With r2SCAN-L, we obtain for Ba3ZrTi2O9 (space group #38) (pressure: 6 GPa) a m_e* of 0.68 m_0.
With vdW-DF3-opt2, we obtain for Ag2CuPS4 (space group Aem2) (remark: doubtful: it includes the strain energy of another functional's geometry) an E − E(I-4 ordering) of 1.833 meV atom⁻¹.
Calculations on Sr2InBi5 (space group Cmmm) with BLYP yield a formation energy from the elements of -0.42 eV atom⁻¹.
With SCAN, we obtain for ScZn3AlO6 (space group #160) (pressure: 3 GPa) a harmonic mean of the directional hole effective masses of 1.183 m_0.
Calculations on Zr2PdNiCu2In2 (space group #115) with WC yield a computed band gap of 0.00 eV.
With DFT (LDA), we obtain for ordered Hg0.25Zn0.75S (space group #156) ((0001) in-plane biaxial strain of +2%) a m_e* of 0.10 m_0.
Calculations on Mn2HfMoO8 (space group #65) with MACE-MPA-0 (machine-learned potential) (remark: without LO-TO splitting) yield a maximum zone-center phonon frequency (no LO-TO splitting) of 741 cm^-1.
Experiment gives CsLuCdTe3 (Cmcm) a = 4.444, b = 16.841, c = 11.672 Å (293 K, diffraction, on the paper's own axes) and a density of 6.106 g/cm³ (orthorhombic, X-ray density). With DFT (r2SCAN), we obtain for CsLuCdTe3 (space group #63) a lattice parameter a of 4.480 Å, a b of 17.13 Å, a c of 11.77 Å, a D_calc of 5.907 g/cc and a mean nearest-neighbour distance of 3.033 Å.
With DFT (r2SCAN), we obtain for InGaAl4As4P2 (space group #8) a computed band gap of 1.54 eV.
With DFT (PBEsol), we obtain for HfNi7 (space group #187) a cell volume per atom of 11.5 Å³ per atom.
Calculations on RuIrNi2Al4 (space group Pmm2) (+2.25% biaxial strain in the (001) plane) with DFT (PBEsol) yield a total energy per atom referenced to zero strain of 14.09 meV atom⁻¹ and an avg. in-plane stress (+ = tension) of 7.619 GPa.
Calculations on ScHfZr6 (space group #187) with DFT (LDA) yield a D(E) averaged from about 0.2 eV below to about 0.2 eV above E_F of 0.774 states/eV per atom.
Calculations on AlGaP2Te4Se4 (space group P1) with DFT (PBEsol) yield a harmonic mean of the directional hole effective masses of 0.305 m_0.
Calculations on ordered Hf0.5Ti0.5O2 (space group #129) with LAK yield a m_e* of 1.48 m_0.
When unstrained SrAl2O4 (P21) is measured, the volume is 13.71 Å³/atom (diffraction). With DFT (r2SCAN), we obtain for monoclinic SrAl2O4 ((010) in-plane biaxial strain of -1.5%) a cell volume per atom of 13.5 Å³ per atom.
Calculations on RuCu2Al4 (space group #65) with BEEF-vdW yield a D(E) averaged from about 0.2 eV below to about 0.2 eV above E_F of 0.301 states/eV per atom, a Voigt–Reuss–Hill shear modulus of 74.00 GPa, a Hill-averaged Young's modulus of 185.7 GPa, a ν_H of 0.255, a longitudinal wave velocity of the polycrystalline aggregate of 6.450 km s⁻¹ and an isotropic aggregate V_S of 3.700 km s⁻¹.
With DFT (r2SCAN), we obtain for ordered Hf0.2Ti0.8N (space group #71) (under uniaxial strain of -0.5% in the [010] direction) a lattice parameter a of 3.048 Å, a b of 4.286 Å, a c of 15.24 Å, a D_calc of 7.339 g/cc, a mean nearest-neighbour distance of 2.127 Å and a d_min(Ti–first shell) of 2.112 Å.
With DFT (LDA), we obtain for Ni2AuAl (space group #216) a formation energy from the elements of -0.30 eV atom⁻¹.
When SiO2 (C2/c) is measured, the volume is 11.45 Å³/atom (diffraction). With PET-MAD-S 1.6 (machine-learned potential), we obtain for coesite (SiO2) (space group #15) a cell volume per atom of 11.5 Å³ per atom.
Calculations on Sr2CaAsPO8 (space group #160) with mBEEF yield a computed band gap of 5.31 eV.
Calculations on TiIrCu4 (space group F-43m) (+2.4% biaxial strain in the (001) plane, other dimensions held) with HISS yield a computed band gap of 0.00 eV.
Calculations on MgAl2PbO6 (space group R3) (on the lattice of MgAl2GeO6) with DFT (r2SCAN) yield a bulk modulus of 284 GPa.
Experimentally, unstrained SiSe2 (phase not stated) has a band gap of 2.4 eV. With r2SCAN+rVV10, we obtain for SiSe2 (space group #72) (under uniaxial strain of -1.5% in the [100] direction) a computed band gap of 2.25 eV.
With r2SCAN+D3(BJ), we obtain for C3F5AuClN (space group P21/m) a cell volume per atom of 15.8 Å³ per atom.
When FeGe (P213) is measured, the volume is 12.89 Å³/atom (diffraction). Calculations on hexagonal FeGe (space group #191) with HSEsol yield a cell volume per atom of 14.9 Å³ per atom.
With GW (G₀W₀@r2SCAN), we obtain for ordered AlP0.5As0.5 (space group #160) (under biaxial strain of -2.4% in the (10-10) plane, other dimensions fixed) a computed band gap of 2.02 eV.
With r2SCANh, we obtain for Na2MnF6 (space group #162) (FM state) a magnetic moment per atom of 0.33 Bohr magnetons per atom.
Calculations on ordered SnS0.2Te0.8 (space group #160) ((11-20) in-plane biaxial strain of +1%) with SevenNet-l3i5 (machine-learned potential) yield a cell volume per atom of 31.8 Å³ per atom.
With mBEEF, we obtain for NaRhBr6 (space group #148) (remark: doubtful: it includes the strain energy of another functional's geometry) a formation energy from the elements of -0.62 eV atom⁻¹.
Calculations on RuWO5 (space group #15) with DFT (r2SCAN) yield a formation energy from the elements of -1.57 eV atom⁻¹.
Calculations on W2Ru4IrPt (space group #5) (ordered, space group Amm2) with DFT (r2SCAN) yield a cell volume per atom of 14.2 Å³ per atom.
Calculations on Sn4GeTe5 (space group I4) with PET-OMAD-S (machine-learned potential) (remark: without LO-TO splitting) yield a maximum zone-center phonon frequency (no LO-TO splitting) of 116 cm^-1.